Simulation summary

Calculations on BaIrSi (P4/nmm) with r²SCAN+rVV10 yield an atomic volume of 27.6 Å^3/atom.
With HSEsol, we obtain for Ag16LaCa7Te16 (No. 164) an atomic volume of 26.9 Å^3/atom.
Calculations on Sc4Bi2O (I4/mmm) with r2SCAN yield an atomic volume of 21.1 Å^3/atom.
With r2SCAN, we obtain for BiPd6Mn (No. 225) an atomic volume of 16.1 Å^3/atom.
Calculations on Sc10NS13 (No. 6) (non-spin-polarized) with r2SCAN yield an atomic volume of 18.7 Å^3/atom.
With r2SCAN, we obtain for Al2Ag6Ca (No. 123) an atomic volume of 19.3 Å^3/atom.
With r²SCAN+U, we obtain for NaNiSO4F (No. 15) an atomic volume of 11.3 Å^3/atom.
Calculations on Sc8OsCu2 (C2/m) with r2SCAN yield an atomic volume of 20.3 Å^3/atom.
Calculations on ordered MgSe0.0625S0.9375 (No. 217) with r²SCANh yield an atomic volume of 22.8 Å^3/atom.
With r2SCAN, we obtain for ReW2Ti (No. 216) an atomic volume of 15.4 Å^3/atom.
In the lab, Al7C3N3 (P63mc) shows a volume of 10.99 Å³/atom (diffraction). With r2SCAN, we obtain for Al7C3N3 (No. 186) an atomic volume of 11.1 Å^3/atom.
Calculations on MgB2C2 (No. 58) with r2SCAN yield an atomic volume of 9.2 Å^3/atom.
Calculations on Ga4Fe3V9 (No. 215) with r2SCAN yield an atomic volume of 13.2 Å^3/atom.
With r2SCAN, we obtain for ZrNiGe2 (P4/nmm) an atomic volume of 16.2 Å^3/atom.
Calculations on (HNO3)(XeF2) (Pnma) with r²SCAN+D4 yield an atomic volume of 14.5 Å^3/atom.
Calculations on Au4Pr3Si4 (No. 71) with r2SCAN yield an atomic volume of 21.0 Å^3/atom.